Calculated properties

1. scheelite-type ZrSiO4, O-site H, 1 in 16: HSE06 computed widest DOS gap near the Fermi level EF 4.056 eV, computed HOMO-LUMO gap 1.293 eV, total magnetic moment per cell 1 μ_B, maximum spin magnetic moment on a single atom 0.292 μ_B [observed: undoped ZrSiO4 (phase not stated): band gap = 6.5 eV (approximate)]
2. Al5 As3 Sb2 (space group Cm), Sb-site Bi (site 1 of 2), 1 in 6: PBEsol computed widest DOS gap near the Fermi level EF 0.901 eV, computed HOMO-LUMO gap 0.901 eV
3. Zn3WN4 (space group Pmn21): N12-SX computed widest DOS gap near the Fermi level EF 3.987 eV, computed HOMO-LUMO gap 3.987 eV [observed: band gap = 4.0 eV (powder, diffuse reflectance)]
4. Ag1 Na1 Se4 Y2 (space group P2/m): HLE17 computed widest DOS gap near the Fermi level EF 2.320 eV, computed HOMO-LUMO gap 2.320 eV
5. Pb4 S3 Te1 (space group Pm), neutral vacancy on the Pb sublattice (site 1 of 4), 32-atom cell: rVV10 computed widest DOS gap near the Fermi level EF 0.770 eV, computed HOMO-LUMO gap 0.000 eV
6. KZnP (space group P-6m2), Hg substituting for Zn, 12.5% Hg: LDA computed widest DOS gap near the Fermi level EF 0.629 eV, computed HOMO-LUMO gap 0.629 eV
7. Cd3 Mg3 O8 Zn2 (space group Amm2): PBEsol computed widest DOS gap near the Fermi level EF 0.475 eV, computed HOMO-LUMO gap 0.475 eV
8. Mg2 S5 Se1 Zn4 (space group Cm), neutral interstitial Cu, 36-atom cell: HSE06 computed widest DOS gap near the Fermi level EF 2.886 eV, computed HOMO-LUMO gap 0.000 eV
9. calcite (CaCO3), C-site B, 1 in 8: EV93 computed widest DOS gap near the Fermi level EF 5.216 eV, computed HOMO-LUMO gap 0.133 eV
10. Ga1 N6 Sc5 (space group Pmmm): HSE06 computed widest DOS gap near the Fermi level EF 1.339 eV, computed HOMO-LUMO gap 1.339 eV
11. stannite Cu2HgGeS4 (space group I-42m), Se substituting for S, 1 in 16: HSE06 computed widest DOS gap near the Fermi level EF 1.137 eV, computed HOMO-LUMO gap 1.137 eV [observed: undoped Cu2HgGeS4 (high-temperature orthorhombic, Pmn21): band gap = 1.6 eV]
12. 3R-InSe: HSE06 computed widest DOS gap near the Fermi level EF 1.196 eV, computed HOMO-LUMO gap 1.196 eV [observed: band gap = 1.25 eV (γ, single crystal, 298 K, PL peak energy, exfoliated multilayer flake about 20 nm thick, photoluminescence)]